Calculated properties

Compound	Symmetry	Case	Theory	Remark	Result	expt.
CdAs	Pbca	-	HSE06@PBE	-	theoretical minimum direct energy gap 0.985 eV	-
Ni2Al	P-3m1	+4.5% uniaxial strain along [11-20], other dimensions held	r²SCAN+rVV10	-	density of states N(E) averaged over approximately E<sub>F</sub> ± 0.2 eV 0.613 states/eV per atom; E<sub>strained</sub> − E<sub>unstrained</sub> 22.46 meV atom⁻¹; uniaxial stress (+ tensile, − compressive) 13.63 GPa	-
WTe2	-	sheet, -0.5% biaxial strain in its plane	r2SCAN	-	ionization energy 4.8 eV	-
CoFe	P21/m	-	PBEsol	-	net spin moment 2.2 μ_B/atom	CoFe (phase not stated): saturation moment per atom = 2.4 μB (293 K)
Mn<sub>2</sub>ZrTiO<sub>6</sub>	R3, no. 146	-	SevenNet-l3i5 (machine-learned potential)	not the ground state; without LO-TO splitting	highest optical phonon frequency at Γ 631 1/cm	-
InGaSb<sub>2</sub>	P3m1, no. 156	-1% biaxial strain parallel to (0001)	PET-OMat-S (machine-learned potential)	-	E<sub>strained</sub> − E<sub>unstrained</sub> 1.833 meV atom⁻¹; average in-plane stress (σ<sub>xx</sub> + σ<sub>yy</sub>)/2 (tensile > 0) -0.895 GPa	-
SnO<sub>2</sub>	P6<sub>3</sub>mc, no. 186	+4.5% biaxial strain parallel to (0001)	CHGNet 0.3.0+D3(BJ) (machine-learned potential)	-	cell volume per atom 13 Å³/atom	unstrained SnO2 (P42/mnm): volume = 11.97 Å³/atom (diffraction)
ferroelectric LiNbO<sub>3</sub>	R3c, no. 161	ε_[11-20] = +1.6%, uniaxial	PBE	-	lowest zone-center optical phonon frequency (negative if imaginary) 139.5 1/cm	-
ZrCoP	Pnma, no. 62	-	PBE	-	net spin moment 0.0 μ_B/atom	-
Ge<sub>3</sub>Si<sub>3</sub>N<sub>8</sub>	Cc, no. 9	-	LDA	doubtful	hole effective mass (harmonic mean over directions) 1.368 m_e	-
TaSbO<sub>5</sub>	Pm, no. 6	-	HSE06@PBE	-	theoretical minimum direct energy gap 3.730 eV	-
Sr2SbPO6	Fm-3m	-	PBE	-	theoretical VBM–CBM gap 2.0 eV	-